First-principles data

MgYCuAsP [P3m1, no. 156], 1:1 superlattice
functional: WC
remark: doubtful: it includes the strain energy of another functional's geometry
formation energy: -0.88 eV per atom

Th2SnPbS6 [Pm, no. 6], 1:1 superlattice
functional: TPSS
remark: doubtful: it includes the strain energy of another functional's geometry
formation energy: -1.43 eV per atom

Y2AlSn2 [Immm, no. 71]
functional: DFT-PBEsol
formation energy: -0.65 eV per atom

HfZr3Ti3In [P-6m2, no. 187], 1:1 superlattice
functional: PET-OMat-S (machine-learned potential)
formation energy: 0.01 eV per atom

FeN2 [Pnnm, no. 58]
functional: DFT (LDA)
formation energy: -0.32 eV per atom

InBiTe2 [R-3m, no. 166]
functional: DFT-PBEsol
formation energy: -0.24 eV per atom

TaCoMo [Imma, no. 74], 1:1 superlattice
functional: MS-B86bl
remark: doubtful: it includes the strain energy of another functional's geometry
formation energy: -0.02 eV per atom

Ti2W4MnCo [P21/m], 2 + 2 superlattice
functional: DFT-r2SCAN
remark: doubtful: it includes the strain energy of another functional's geometry
formation energy: -0.03 eV per atom

D03 TaW3
functional: DFT-r2SCAN
formation energy: -0.09 eV per atom

RuBC [Pmm2], 1 + 1 superlattice
functional: RPA@r2SCAN
formation energy: 0.39 eV per atom

YCoFeGe2 [I-4m2, no. 119]
functional: PET-OMat-S (machine-learned potential)
formation energy: -0.55 eV per atom

CuPtAl3 [P2/m], 1 + 1 superlattice
functional: DFT (LDA)
remark: doubtful: it includes the strain energy of another functional's geometry
formation energy: -0.62 eV per atom

LaCuO3 [R-3c, no. 167]
functional: SevenNet-l3i5 (machine-learned potential)
formation energy: -2.01 eV per atom

Co2Ni [Pnma, no. 62]
functional: DFT-r2SCAN
remark: doubtful: it includes the strain energy of another functional's geometry
formation energy: -0.01 eV per atom

CrMoB3 [Amm2], 1 + 1 superlattice
functional: MACE-MPA-0 (machine-learned potential)
formation energy: -0.40 eV per atom

LaYIr2Zn [Pmmm, no. 47], 1:1 superlattice
functional: DFT-PBEsol
formation energy: -0.65 eV per atom

V2CrAl [P4_2/mmc, no. 131]
functional: DFT-r2SCAN
formation energy: -0.07 eV per atom

V4MnCrAl2 [Pmmm, no. 47], 2:2 superlattice
functional: DFT-r2SCAN
formation energy: -0.10 eV per atom

NbNi2 [Fd-3m]
functional: SevenNet-l3i5 (machine-learned potential)
formation energy: -0.20 eV per atom

MgHfZrIn [Pmma], 1 + 1 superlattice
functional: PET-OMAD-S (machine-learned potential)
formation energy: -0.15 eV per atom

Pt4CoNi [P4/nmm, no. 129], 2:2 superlattice
functional: DFT (LDA)
formation energy: -0.07 eV per atom

ZrTiMo2Mg2C2 [P3m1], 2 + 2 superlattice
functional: OFR2
remark: doubtful: it includes the strain energy of another functional's geometry
formation energy: -0.29 eV per atom

Nb3TaTiMo2 [R3m, no. 160], 1:1 superlattice
functional: DFT-PBEsol
formation energy: -0.08 eV per atom

Mo2Ag2CuAl3 [P4mm, no. 99]
functional: OFR2
remark: doubtful: it includes the strain energy of another functional's geometry
formation energy: 0.10 eV per atom

SrNiRuSi2 [I-4m2, no. 119]
functional: DFT (LDA)
remark: doubtful: it includes the strain energy of another functional's geometry
formation energy: -0.67 eV per atom

SiSe2 [I-42d]
functional: SCAN
formation energy: -0.48 eV per atom
experiment: SiSe2 (Ibam): formation enthalpy = -180 kJ/mol, or -0.61 eV/atom (298 K, thermochemical tables)

NaCaSb [F-43m, no. 216]
functional: DFT-r2SCAN
formation energy: -0.95 eV per atom

Ni6MnBi [R-3m, no. 166], 2:2 superlattice
functional: DFT-HSE06
remark: doubtful: it includes the strain energy of another functional's geometry
formation energy: -0.09 eV per atom

ZrTiSe4 [P2/m, no. 10]
functional: rev-vdW-DF2
formation energy: -1.24 eV per atom

CrFe2Co [I-4m2, no. 119]
functional: DFT-PBEsol
formation energy: 0.03 eV per atom

InGa3P2As2 [P-4m2, no. 115]
functional: DFT-PBEsol
formation energy: -0.30 eV per atom

CoRhPt4 [Cmmm, no. 65], 1:1 superlattice
functional: MS-B86bl
remark: doubtful: it includes the strain energy of another functional's geometry
formation energy: -0.10 eV per atom